Simulation summary

We ran PBE on calcite-type VBO3 and found that its net spin moment is 0.4 μB per atom. As measured, it has a saturation moment per atom of 0.362 μB (single crystal, static magnetisation).
When YMg2NiAl2 (Cmcm) is calculated with PBE, the net spin moment is 0.0 μB per atom.
When La2PdH3O2 (C2/m) is calculated with r²SCAN, the net spin moment is 0.0 μB per atom.
When Ba2Mn2Sn3Sb2 (#99) is calculated with r²SCAN, the net spin moment is 0.0 μB per atom.
We ran r²SCAN on KCu4Se4 (Cmmm) and found that its net spin moment is 0.0 μB per atom.
When FeNbSe3 (P21/m) is calculated with r2SCAN+rVV10, the net spin moment is 0.0 μB per atom.
When BaCa2I3Br3 (#11) is calculated with PBE, the net spin moment is 0.0 μB per atom.
We ran r2SCAN+rVV10 on Cs2RbCuO2 (#136) and found that its net spin moment is 0.0 μB per atom.
When LaSc2Al6 (#141) is calculated with PBE, the net spin moment is 0.0 μB per atom.
When Tl4HfS4 (I-4) is calculated with PBE, the net spin moment is 0.0 μB per atom.
When CsMnO3 (Pbcm) is calculated with r²SCAN, the net spin moment is 0.0 μB per atom.
When NaCaP (#216) is calculated with r²SCAN, the net spin moment is 0.0 μB per atom.
We ran r2SCAN+rVV10 on paradamite (Zn2(AsO4)(OH)) and found that its net spin moment is 0.0 μB per atom.
When NaErS2 (R-3m) is calculated with rev-vdW-DF2 (remark: 4f moments left out), the net spin moment is 0.0 μB per atom.
We ran r²SCAN on Sc5Mn3Fe2Ni20 (C2) and found that its net spin moment is 0.9 μB per atom.
We ran PBE on Ca4Cu3O7 (#71) and found that its net spin moment is 0.0 μB per atom.
We ran r²SCAN on Os2MnSi (#225) and found that its net spin moment is 0.0 μB per atom.
When AgRhTe4 (P21/c) is calculated with r²SCAN, the net spin moment is 0.0 μB per atom.
We ran r²SCAN on CsWF7 (#146) and found that its net spin moment is 0.0 μB per atom.
When Pb2La2O7 (Imma) is calculated with r²SCAN, the net spin moment is 0.0 μB per atom.
We ran PBEsol on NiAs-type NiBi (#194) and found that its net spin moment is 0.0 μB per atom.
We ran r2SCAN+rVV10 on LiSiN (#186) and found that its net spin moment is 0.0 μB per atom.
When MnFeF6 (#14) is calculated with r2SCAN+U (remark: the magnetic order is undecided), the net spin moment is 0.5 μB per atom.
We ran r2SCAN+rVV10 on Th2SiTe2 (#164) and found that its net spin moment is 0.0 μB per atom.
We ran r²SCAN on Fe4CoRh3 (#229) and found that its net spin moment is 2.2 μB per atom.
We ran r2SCAN+rVV10 on Y(OH)3 (R3c) and found that its net spin moment is 0.0 μB per atom.
When CuHgSeI (#51) is calculated with HSE06+D3, the net spin moment is 0.0 μB per atom.
When CaCo4P3 (#123) is calculated with r²SCAN, the net spin moment is 0.0 μB per atom.
We ran r2SCAN+U on Rb7Mn4F18 (#160) and found that its net spin moment is 0.2 μB per atom.
We ran r2SCAN+rVV10 on RbCu2Br3 (Cmcm) and found that its net spin moment is 0.0 μB per atom.
When Mn2V3O8 (#12) is calculated with r2SCAN+U, the net spin moment is 1.0 μB per atom.
When Sc2NiAs2 (#186) is calculated with r²SCAN, the net spin moment is 0.0 μB per atom.